monoclinic Mg₂O₇V₂ [C2/c] was studied in hybrid DFT (HSE06), where its static dielectric constant equals 7.1. As measured, Mg2O7V2 (P-1) has a static permittivity of 10.5 (polycrystal, microwave dielectric measurement).